Simulation summary

According to r²SCAN, Mn4Al4Si3Ge (space group I4mm, #107) (spin polarization neglected) has a volume of 14 Å³ per atom. According to HSE, Mg2AlSbN4 (space group Pmn21) (+1.5% uniaxial strain along [001]) has an electron effective mass of 0.25 electron masses. At the GGA-PBEsol level, Ru2CoNiSi4 (space group Cmmm, #65) (+1% (010) biaxial strain) shows an energy relative to the unstrained cell of 1.888 meV/atom and a mean in-plane stress, positive in tension of 2.708 GPa. At the GFN1-xTB (tight binding) level, Ti8ZnC4 (space group I4/m) shows a volume of 12 Å³ per atom. According to PET-OMat-S (machine-learned potential), Sr2NiO3F (space group P4/nmm, #129) has a volume of 14 Å³ per atom. At the HSE level, Nb2Mo5 (space group C2/m, #12) shows a bulk modulus of 259 GPa. According to GGA-PBEsol, MoWCoNi2Si4 (space group C2, #5) (under 12 GPa) has a volume of 13 Å³ per atom. According to r²SCAN, YCoMn (space group Pmma, #51) has a volume of 17 Å³ per atom. According to HSE, rutile SnO2 has a theoretical smallest direct gap of 2.905 eV and an energy relative to the Fd-3m structure of -244.4 meV/atom. Experiment gives it a band gap of 3.6 eV (300 K, optical). According to GGA-PBEsol, perovskite KNiF3 (+1.5% (001) biaxial strain) (remark: doubtful) has a hole mass (harmonic mean over directions) of 8.010 m_e. At the BLYP level, HfZrTi2O8 (space group Cm, #8) (-1.6% (001) biaxial strain) shows a theoretical band gap of 2.7 eV. According to MACE-MPA-0+D3(BJ) (machine-learned potential), CdBi2S4 (space group R-3m, #166) has a volume of 24 Å³ per atom. At the PET-OMat-S (machine-learned potential) level, NbVPd10 (space group C2/m, #12) shows a lowest optical phonon at the zone centre (negative if imaginary) of 67.86 cm⁻¹. At the HSE level, Mn3FeZn2Al2 (space group Fmmm) (remark: doubtful) shows a volume of 15 Å³ per atom. According to GGA-PBEsol, Sc4Ir3 (space group R-3m, #166) has a lowest optical phonon at the zone centre (negative if imaginary) of 85.91 cm⁻¹. At the GGA-PBEsol level, CeAg3Sb2 (space group P-3m1) shows a volume of 22 Å³ per atom.